Computed values

Bi2 Ca1 Rh1(101) (space group P4/nmm)
functional: r2SCAN meta-GGA
work function: 4.11 eV

Cd2 Hg2 Se5 Zn1 (space group C2)
functional: r2SCAN+rVV10
shear elastic modulus: 16 GPa
tensile modulus: 44 GPa

2H-MoSe2
functional: HSE06, with r2SCAN's spin-orbit correction
theoretical band-gap energy (E_g) in the PV cell: 1.38 eV
experiment: band gap 1.1 eV (layer-type)

Ce1 Mn2 O6 Sn1 (space group R3)
functional: r2SCAN+U
remark: not an altermagnet
current spin polarization along the optimal direction: 0.00 %
maximal altermagnetic spin-splitting energy: 0.00 eV
avg. altermagnetic splitting ΔE_avg: 0.000 eV

elpasolite Cs2LiLaBr6 (space group Fm-3m)
functional: r2SCAN+rVV10
mean atomic volume: 35.0 A^3/atom

BeTe (space group F-43m)
functional: r2SCAN meta-GGA
magnetization M: 0.00 μ_B/atom

rock-salt CsH (space group Fm-3m)
functional: r2SCAN meta-GGA
mean atomic volume: 32.5 A^3/atom
experiment: volume 32.40 Å³/atom (diffraction)

MgTi2O4 (space group R3m)
functional: r2SCAN meta-GGA
site magnetic moment (max.): 0.63 μ_B
μ_0M_s: 0.00 T
abs((N_↑ − N_↓)/(N_↑ + N_↓)) at E_F: 0.00 %
min(E_non-FM) − E_FM: -11 meV per magnetic atom

VMn2NiAs2 (space group Pmc21)
functional: r2SCAN meta-GGA
shear elastic modulus: 57 GPa
tensile modulus: 145 GPa

Mo1 Zn6 (space group Fm-3m)
functional: r2SCAN meta-GGA
site magnetic moment (max.): 0.15 μ_B
μ_0M_s: 0.02 T
abs((N_↑ − N_↓)/(N_↑ + N_↓)) at E_F: 72 %
min(E_non-FM) − E_FM: 4 meV per magnetic atom

Cs2V3O8 (space group P4bm)
functional: HSE06 hybrid DFT
theoretical E_g (direct): 2.99 eV

Rh1 Te2 Zr6 (space group P-62m)
functional: the RPA on formation and cohesion (on r2SCAN's orbitals)
cohesive energy in the random-phase approximation: 5.80 eV per atom

Ba1 Ca1 Si1 (space group Pnma)
functional: r2SCAN meta-GGA
ΔE_f: -0.54 eV per atom

Ag2 Br2 Hg1 Te1(310) (space group Cmc21)
functional: r2SCAN meta-GGA
surface energy σ: 0.12 J m⁻²

Al1 Ge1 Re1 (space group I4mm)
functional: r2SCAN meta-GGA
theoretical band-gap energy: 0.24 eV

CsCl-type RuSi
functional: r2SCAN meta-GGA
theoretical density: 8.67 g/cm^3
energy above the convex hull of competing phases: 10 meV per atom
cohesive energy of the solid: 6.13 eV per atom
total DOS at the Fermi energy: 0.12 per eV per atom
experiment: density 8.5 g/cm³ (β, B2)

elpasolite Rb2NaYF6
functional: HSE06 hybrid DFT
theoretical band-gap energy: 8.84 eV

Sb8Se3 (space group R-3m)
functional: r2SCAN+D4
theoretical density: 6.21 g/cm^3
energy above the convex hull of competing phases: 24 meV per atom
total DOS at the Fermi energy: 0.06 per eV per atom

paraelectric SbSI (space group Pnma)
functional: diffusion Monte Carlo on cohesion (with LDA's fixed nodes, against r2SCAN+rVV10)
change in cohesive energy on going from DFT to diffusion QMC: -0.19 eV per atom

ZnMnS2 (space group P3m1)
functional: r2SCAN meta-GGA
theoretical density: 3.73 g/cm^3
energy above the convex hull of competing phases: 17 meV per atom
cohesive energy of the solid: 3.69 eV per atom

In1 Na1 Te2 (space group Ibam)
functional: HSE06 hybrid DFT
ΔE_f: -0.71 eV per atom

Au8 Sr3 (space group Immm)
functional: r2SCAN meta-GGA
bulk modulus B: 64 GPa

Nd3 O7 Ru1 (space group Amm2)
functional: r2SCAN meta-GGA
ΔE_f: -2.92 eV per atom

Cd1 Co1 Gd4 (space group F-43m), double counting: fixed, bands: pbesol, kelvin: 600
functional: PBEsol+DMFT at 600 K with a fixed double counting
percentage of magnetic-ion-derived states at the poorer edge of the DMFT gap E_g, reported as 0 if E_g is zero or set by a wide band: 0.00 %